6H-ZnS (space group P63mc), (10-10) surface, 11.1 Å film; DFT (r2SCAN); computed band gap 1.46 eV; vs measured: bulk ZnS (6H, P63mc): band gap 3.84 eV
ZB gallium monoarsenide, (1 1 0) surface, film thickness 4.1 Å; r2SCAN+D3(BJ)+SOC; computed band gap 1.78 eV; vs measured: bulk GaAs (F-43m): band gap 1.43 eV (bulk)
GaAlO3 (space group R-3, no. 148), (0001) surface, film thickness 13.3 Å; HSE06@PBE; computed band gap 5.57 eV; vs measured: GaAlO3 (alloy, R-3c): band gap 6.45 eV (film, XPS energy-loss onset)
InAlO3 (space group R3c, no. 161); hybrid DFT (HSE06); computed band gap 4.09 eV